Calculated properties

1. ordered In₀.₅Al₀.₅Cl₃ (space group No. 5): rev-vdW-DF2 orientationally averaged effective hole mass (harmonic average) 2.068 m_e, VRH shear modulus G 10.35 GPa, E_VRH 26.38 GPa, median energy of optical transitions 8.897 eV, Poisson's ratio (Hill) 0.274
2. C2H12B2N2 (space group P21/c), at 2 GPa: PET-OMAD-S+D3(BJ) (machine-learned potential) cell volume per atom 6.2 A^3/atom [expt.: C2H12B2N2 (P21/c) at ambient pressure: volume 7.55 Å³/atom (100 K, diffraction)]
3. Ir₃Al (space group No. 140): MS-PBEl cell volume per atom 13.8 A^3/atom
4. AlB2-type manganese diboride: TPSS (remark: not the ground state) cell volume per atom 7.4 A^3/atom [expt.: volume 7.92 Å³/atom (diffraction)]
5. Na₂TlFeO₄ (space group No. 10): MACE-MPA-0 (machine-learned potential) compression modulus 91 GPa
6. Sc2InSe (space group R3m): r2SCAN+rVV10 (remark: doubtful: it includes the strain energy of another functional's geometry) formation energy -1.11 eV atom⁻¹
7. Ti₈Fe₆IrPt (space group No. 139): r2SCAN+rVV10 N(E) within ~0.4 eV of EF 0.697 states/eV per atom
8. NiAlSn (space group No. 216), on the lattice of NiAlGe: HSE06 N(E) within ~0.2 eV of EF 0.228 states/eV per atom, max. atomic spin moment ms 0.000 μ_B
9. TiVMo₂O₆ (space group No. 146), +2% uniaxial strain along [0001]: PBEsol (remark: doubtful) magnetic moment 0.08 Bohr magnetons per atom
10. CaMn₂P₂ (space group No. 139), +1% biaxial strain in the (001) plane: PBEsol+DMFT maximum long-time d-shell magnetic moment in the paramagnetic phase 0.973 μ_B, largest instantaneous d-shell magnetic moment 2.103 μ_B, quasiparticle mass enhancement 2.277
11. Cu₉Hg₂Ge (space group No. 123), on the lattice of Cu9Zn2Ge: HISS N(E) within ~0.4 eV of EF 0.173 states/eV per atom
12. Ti₄Ta₄TeSe₃ (space group No. 107): r2SCAN+D3(BJ) (remark: doubtful: two programs disagree under rVV10) unit-cell edge length c 20.11 Å
13. paraelectric lithium niobate (space group No. 167): r2SCAN second-order elastic constant C33 283.0 GPa, second-order elastic constant C44 112.9 GPa, Poisson's ratio (Hill) 0.235, longitudinal wave velocity of the polycrystalline aggregate 8.005 km s⁻¹, speed of sound (shear waves, polycrystal) 4.711 km s⁻¹, θD from the mean sound velocity 707.2 K [expt.: LiNbO3 (R3c): Poisson's ratio 0.25, longitudinal speed of sound 6.57 km/s (acoustic velocity for backward Brillouin scattering); LiNbO3 (hexagonal, R3c): Debye temperature 560 K (single crystal); LiNbO3 (trigonal, R3c): transverse speed of sound 3.777 km/s (single crystal, 293 K, Hill average of single-crystal constants, adiabatic, resonance)]
14. MgNa₂SiSe₄ (space group No. 121): HSE06 calculated band gap 2.48 eV
15. B₅AlN₄As₂ (space group No. 146): PBEsol calculated direct gap Eg,dir 1.812 eV
16. Ti3Co3RuAl (space group C2221): r2SCAN magnetic moment 0.25 Bohr magnetons per atom